Computed values

[TPSSh] ordered PbSe0.5Te0.5 (space group P-3m1): calculated energy gap = 1.46 eV [experiment: PbSe0.5Te0.5 (alloy, Fm-3m): band gap 0.3 eV (300 K, optical gap)]
[PBEsol] AlB2-type BaGa2 (space group P6/mmm): calculated energy gap = 0.00 eV
[vdW-DF2] TaNb3Mo3Al (space group R3): volume = 17.9 A^3/atom
[r²SCAN] CaMgSbH (space group P4/nmm) (remark: without LO-TO splitting): highest Γ-point phonon frequency = 811 1/cm
[LDA] AlB2P2Sb (space group P3m1): volume = 16.5 A^3/atom
[r2SCAN+D3(BJ)] TaWSe3S (space group Pm), -1.5% biaxial strain in the (001) plane: unit cell dimension a = 5.716 angstrom, lattice constant b = 3.298 angstrom, length of lattice vector c = 6.641 angstrom, density = 8.761 g/cc, mean nearest-neighbour (NN) spacing = 2.480 angstrom, shortest Ta–neighbor distance in the first coordination shell = 2.426 angstrom
[PBEsol] AuBiOTe (space group Cmme), at p = 1.5 GPa: electronic density of states near the Fermi level (within about 0.2 eV) = 0.024 states/eV per atom
[GFN1-xTB (tight binding)] Pb4SnSe3Te2 (space group R3m): lowest zone-center optical phonon frequency (negative if imaginary) = 30.72 1/cm